## Cs2AgRhF6 [Fm-3m]
LDA+U results
remark: without LO-TO splitting
top optical phonon: 512 cm-1

## Mo5V3 [Cmmm]
LDA results
remark: doubtful: it includes the strain energy of another functional's geometry
energy of formation: -0.1 eV/atom

## Ga4PBi3 [R3m]
PET-MAD-S 1.6 (machine-learned potential) results
remark: without LO-TO splitting
top optical phonon: 328 cm-1

## V2MoO8 [Cmm2], -1% biaxial strain in the (010) plane
r²SCAN results
lattice constant a: 3.619 Å
lattice constant b: 19.32 Å
lattice constant c: 4.032 Å
density: 3.839 g/cm³
mean distance to the nearest neighbour: 1.726 Å
shortest distance from V to its first shell of neighbours: 1.601 Å
experiment: V2MoO8 (Cmm2): a = 3.62, b = 19.4, c = 4.13 Å (diffraction, on the paper's own axes)

## Ti6O [P-31m], -3.6% biaxial strain in the (11-20) plane
GFN1-xTB (tight binding) results
volume: 15 Å³/atom
experiment: unstrained Ti6O (P-31m): volume 15.43 Å³/atom (diffraction)

## MnP-type PdGe
PBEsol results
elastic Debye temperature: 311.9 K
experiment: Debye temperature 299 K (orthorhombic MnP-type, ceramic, calorimetric, low-temperature specific heat fit below 6 K)

## PBr2 [P-1]
PBE0 results
calculated smallest direct gap: 3.716 eV

## C6H3I3 [P212121]
rVV10 results
mean electron mass: 1.17 m_e